First-principles data

Q: What does DFT-PBEsol give for TaCsS₃ [P6₃mc] ((0001)-plane biaxial strain: -2%)?
A: The volume per atom is 26.0 Å³/atom.

Task: estimate the MACE-MPA-0 (machine-learned potential) result for NbCrO₄ [Cmmm] (uniaxial strain ∥ [010]: +2.25%).
Answer: volume per atom 11.5 Å³/atom

Q: What does PET-OMAD-S (machine-learned potential) give for SnInAu [Amm2] (uniaxial strain ∥ [001]: +2%)?
A: The volume per atom is 24.1 Å³/atom.

Q: What does DFT-PBEsol give for AlNbO4 [P-1]?
A: The volume per atom is 12.1 Å³/atom.

Q: What does PET-MAD-S 1.6 (machine-learned potential) give for VNb₄C₅ [R3̄m] (P = 6 GPa)?
A: The volume per atom is 10.6 Å³/atom.

Experiment gives BPO4 (P3121) a volume of 9.48 Å³/atom (diffraction).
Task: estimate the PBE+D3 result for quartz-type BPO₄.
Answer: volume per atom 9.8 Å³/atom

Experiment gives NbGaO4 (C2) a volume of 12.59 Å³/atom (diffraction).
Q: What does MACE-MPA-0+D3(BJ) (machine-learned potential) give for NbGaO₄ [P4̄m2]?
A: The volume per atom is 10.5 Å³/atom.

Experimentally, unstrained ZnBaF4 (Cmc21) has a volume of 14.81 Å³/atom (100 K, diffraction).
Q: What does DFT-r2SCAN give for ZnBaF₄ [Cmc2₁] (uniaxial strain ∥ [100]: +0.5%)?
A: The volume per atom is 14.8 Å³/atom.

Q: What does DFT-PBEsol give for Cu₂CdO₃ [P3m1]?
A: The volume per atom is 12.6 Å³/atom.

Task: estimate the DFT-PBEsol result for GaYN₂ [I4₁/amd].
Answer: volume per atom 12.3 Å³/atom

Task: estimate the DFT-r2SCAN result for GaSc3O6 [R3] (+2% biaxial strain in the (0001) plane).
Answer: volume per atom 11.5 Å³/atom

Task: estimate the DFT-PBE result for PtNi4CuAl6 [Pm].
Answer: volume per atom 12.8 Å³/atom